Simulation summary

| compound | space group | case | method | volume [A^3/atom] | expt. |
|---|---|---|---|---|---|
| RbMgH2F | P4/mmm, No. 123 | uniaxial strain ε = +1.5% along [110] | PET-OMAD-S (machine-learned potential) | 13.7 | - |
| ordered Zr0.5Ti0.5Se2 | P2/m, No. 10 | - | vdW-DF2 | 26.9 | volume = 23.13 Å³/atom (diffraction) |